Computed values

Measurements on ZnMoO4 (P-1) at ambient pressure find a volume of 14.27 Å³/atom (diffraction). According to PBEsol+U, ZnMoO<sub>4</sub> (zinc molybdate) (I4<sub>1</sub>/a) (P = 8 GPa) (remark: doubtful: it relaxed to a cell whose proportions differ from the given one's by over 8%) has an average volume per atom of 9.4 Å³/atom.
At the r²SCAN level, InTl<sub>3</sub>P<sub>2</sub>As<sub>2</sub> (C2) shows an average volume per atom of 28.6 Å³/atom.